First-principles data

r²SCAN gives Rb2HgSnSe4 (I-42m) a bulk modulus K of 21 GPa.

r2SCAN+rVV10 predicts that the ordered Sn0.25Ge0.75Te (21-31) surface (#160) has a surface energy of 0.4 J/m^2.

As measured, Th3N4 (R-3m) has a volume of 16.96 Å³/atom (diffraction). r²SCAN predicts that Th3N4 (R-3m) has a volume per atom of 17 A^3/atom.

derived from AFQMC on cohesion (with the RPA's size correction) gives CsLi2Sb (Fm-3m) an electron correlation contribution to the cohesive energy of 1.23 eV atom⁻¹.

r²SCAN gives W3CrB3 (#63) a formation enthalpy of -0.3 eV atom⁻¹.

r²SCAN gives Y4Si3 (#220) a formation enthalpy of -0.8 eV atom⁻¹.

the RPA on the bulk modulus (on r2SCAN's orbitals) predicts that Sc2CuSi2 (#12) has a B_0 (RPA) of 114 GPa.

r²SCAN predicts that the ScAu8 (100) surface (#139) has a surface energy of 1.0 J/m^2.

r²SCAN predicts that Mg2Cr3TiS8 (#166) has a density ρ of 3.15 g/cm3, an E_hull (compound itself excluded from the hull) of 27 meV/atom and an atomization energy per atom of 4.34 eV atom⁻¹.

r2SCAN+U predicts that LuCu6O8 (#225) has a shear modulus of 46 GPa and a Young modulus of 124 GPa.

r²SCAN predicts that the (103) surface of LaPdCuGa2 (P4/nmm) has a surface energy of 1.1 J/m^2.

r2SCAN+rVV10 predicts that NaCuS2 (Pnnm) has a magnetic moment per atom of 0.0 μB/atom.

r2SCAN+DMFT at 600 K gives HfV3O9 (#9) a fraction of states at the poorer edge of the gap from a single magnetic species in dynamical mean-field theory of 34 %.

r²SCAN gives LiScF4 (#60) a shear modulus of 43 GPa and a Young modulus of 108 GPa.

r²SCAN gives NaAlPH (#186) a formation enthalpy of -0.6 eV atom⁻¹.

the relaxation of a second structure type (r2SCAN) gives LiZrSn (P4/nmm) a ΔE_g^DFT (initial phase → half-Heusler) of 0.00 eV and a volume change on transformation to the half-Heusler structure of 17.5 %.

r²SCAN predicts that Li3Pd2H4 (#139) has a volume per atom of 9 A^3/atom.

r²SCAN predicts that ThHg2Sn (P4/mmm) has a density ρ of 12.03 g/cm3, an E_hull (compound itself excluded from the hull) of -1 meV/atom, an atomization energy per atom of 2.91 eV atom⁻¹ and a density of states at the Fermi level of 0.43 per eV per atom.

r²SCAN predicts that BaGe7P12 (#148) has a bulk modulus K of 46 GPa.

r²SCAN predicts that NaSrBr3 (#148) has a magnetic moment per atom of 0.0 μB/atom.

r²SCAN gives the Ca2Pd3Cu (02-21) surface (#166) a vacuum work function of 3.4 eV.

diffusion Monte Carlo on cohesion (with LDA's fixed nodes) predicts that Sr3Al2P4 (#15) has a DMC cohesive energy of 3.99 eV atom⁻¹.

r²SCAN predicts that Ba3CrN3 (P63/m) has a formation enthalpy of -0.9 eV atom⁻¹.

derived from r2SCAN and from AFQMC on cohesion (with the RPA's size correction) gives SrZrN2 (R-3m) an AFQMC cohesive energy density of 0.4076 eV/Å³.

r²SCAN gives the LaPtCuGe2 (101) surface (#129) a vacuum work function of 3.1 eV.

r²SCAN predicts that CrAlGe (F222) has a formation enthalpy of 0.0 eV atom⁻¹.

r²SCAN gives the TaGe (001) surface (#62) a surface energy of 1.1 J/m^2.

r2SCAN+rVV10 predicts that BaSiTe3 (#2) has a volume per atom of 36 A^3/atom.

r²SCAN predicts that Ba2CrO5 (#12) has a density ρ of 4.65 g/cm3, an E_hull (compound itself excluded from the hull) of 8 meV/atom and an atomization energy per atom of 5.32 eV atom⁻¹.

r²SCAN predicts that CaZnGe (#187) has a volume per atom of 22 A^3/atom.

r²SCAN predicts that the Sr2IrNbO6 (11-1) surface (#12) has a surface energy of 1.4 J/m^2.

r2SCAN+rVV10 gives Ga2Te5 (#87) a formation enthalpy of -0.3 eV atom⁻¹.